Cs4Hf3Se14 (C2/c): calculated and measured properties

Volume. Calculations give 31.69 Å³/atom with r²SCAN+rVV10. In the lab it is 31.74 Å³/atom (153 K, diffraction).